DFT results

crystal  space group  system  functional  result  measured
Mo4TaTiW2  #166  -  EAM (force field)  lowest optical phonon at the zone centre (negative if imaginary) 109.8 cm⁻¹  -
CsCl-type MgRh  #221  -  SevenNet-l3i5 (machine-learned potential)  volume 15.3 Å³/atom  volume = 14.88 Å³/atom (diffraction)
GeN4Si2  #6  -  GLLB-SC  computed smallest direct gap 5.554 eV  -
ordered Mg0.5Zn0.5O  #156  +1% equibiaxial strain in (0001)  GGA-PBEsol  lowest optical phonon at the zone centre (negative if imaginary) 133.0 cm⁻¹; mean electronic relative permittivity 3.831; long-wavelength refractive index (mean over directions) 1.957  -
rutile FeF2  P42/mnm  +3.38% shear strain between [110] and [001]  MACE-MPA-0 (machine-learned potential)  lowest optical phonon at the zone centre (negative if imaginary) 71.35 cm⁻¹  -
Bi2FeO6Sc  #12  lattice fixed to that of RuBi2FeO6  GGA-PBEsol  magnetic moment 0.22 μB/atom  -
B2InN3  -  atomically thin sheet  GGA-PBE  electron affinity 2.03 eV  -
CoFeMnPd  #99  -  GGA-PBEsol  volume 12.1 Å³/atom  -